Calculated properties

DFT (LDA) predicts that ZrTiSe4 (I-4m2) has a calculated band gap of 0.0 eV.
DFT-PBE predicts that LiBaLaHf3O9 (No. 156) has a calculated band gap of 3.4 eV.
DFT-r2SCAN predicts that VTi3Si4 (vanadium titanium silicide) (No. 47) ((001) plane strained biaxially by -0.5%) has a calculated band gap of 0.0 eV.
r2SCANh gives Zn2AsI (No. 156) a calculated band gap of 1.3 eV.
HSE06@PBE gives Ba2OTe (No. 166) ((11-20) plane strained biaxially by +0.75%) a calculated band gap of 1.7 eV. In experiments on unstrained Ba2OTe (P4/nmm), the band gap is 2.93 eV (single crystal, optical absorption edge).
PW91 predicts that Na3Cl2Br (No. 187) ((0001) plane strained biaxially by -3%) has a calculated band gap of 3.9 eV.
DFT-PBEsol gives Sb2WO6 (Aea2) (-1% biaxial strain in the (010) plane) a calculated band gap of 1.0 eV. Measurements on Sb2WO6 (P-1) find a band gap of 2.38 eV (nanostructure, UV-vis absorption edge of a suspension).
DFT (LDA) gives NaYGe2O6 (No. 123) a calculated band gap of 1.0 eV.
PBE+D3(BJ) gives LaLuO3 (lanthanum lutetium oxide) (No. 156) a calculated band gap of 4.1 eV. Experimentally, LaLuO3 (Pnma) has an optical gap of 5.6 eV (at an unstated temperature, on a single crystal).
DFT (LDA) predicts that ZrTiO4 (zirconium titanium oxide) (No. 65) (+3.6% (001) biaxial strain, out-of-plane dimension fixed) has a calculated band gap of 2.0 eV. When unstrained ZrTiO4 (alloy, Pbcn) is measured, the band gap is 3.65 eV (diffuse reflectance at room temperature).
DFT-PBE gives beta-GaAlO3 (under uniaxial strain of -0.8% in the [100] direction) a calculated band gap of 3.4 eV. As measured, GaAlO3 (alloy, R-3c) has a band gap of 6.45 eV (film, XPS energy-loss onset).
HSE06@PBE predicts that InGaPAs (No. 7) (P1-ordered, unlike-pair fraction 50%) has a calculated band gap of 0.9 eV.
BLYP gives ZrMo3N4 (zirconium molybdenum nitride) (No. 10) a calculated band gap of 0.0 eV.
PBE0 gives brookite TiO2 (No. 61) ((010) plane strained biaxially by +0.8%) a calculated band gap of 4.6 eV. As measured, unstrained TiO2 (brookite, Pbca) has a band gap of 3.0 eV.
WC gives VCoSi (F-43m) (-2% biaxial strain in the (001) plane) a calculated band gap of 0.4 eV.
HSE06@PBE predicts that mullite-type Bi2Al4O9 has a calculated band gap of 4.0 eV.